DFT results

| Formula | Space group | Functional | Remark | Result | measured |
|---|---|---|---|---|---|
| Cl$_{6}$HoNaRb$_{2}$ | I4/m, No. 87 | HSE06 | 4f levels left out | computed minimum direct energy gap 6.82 eV | - |
| layered perovskite KLaO$_{4}$Ti | - | HSE06 | - | computed minimum direct energy gap 4.25 eV | band gap = 4.09 eV (powder) |
| AlBrSe$_{2}$Tl$_{2}$ | Cmme, No. 67 | HSE06+D3 | - | computed minimum direct energy gap 2.31 eV; D$_{calc}$ 6.20 g/cm³ | - |
| Li3NpO5 | C2/m | HSE06 | - | computed minimum direct energy gap 2.89 eV | - |
| GeS$_{2}$Sn | P2/m, No. 10 | HSE06 | - | computed minimum direct energy gap 1.42 eV | - |
| ZnPo | F-43m | HSE06+D3 | - | computed minimum direct energy gap 0.62 eV; D$_{calc}$ 7.50 g/cm³; energy above the convex hull of competing phases -254 meV per atom | density = 7.2 g/cm³ (sphalerite) |
| Cl$_{2}$CsI | R-3m, No. 166 | HSE06 | - | computed minimum direct energy gap 3.58 eV | - |
| HfO$_{4}$Rb$_{4}$ | P-1, No. 2 | HSE06 | - | computed minimum direct energy gap 4.17 eV | - |
| TlGaCl4 | I-42m | HSE06 | - | computed minimum direct energy gap 5.62 eV | - |
| Ba$_{2}$I$_{2}$Te | P-3m1, No. 164 | HSE06 | - | computed minimum direct energy gap 3.63 eV | - |
| Pb2O(SO4) | C2/m | r2SCAN | - | computed minimum direct energy gap 3.71 eV | - |
| Ca$_{2}$K$_{2}$O$_{7}$Si$_{2}$ | P-31m, No. 162 | r2SCAN | - | computed minimum direct energy gap 5.82 eV | - |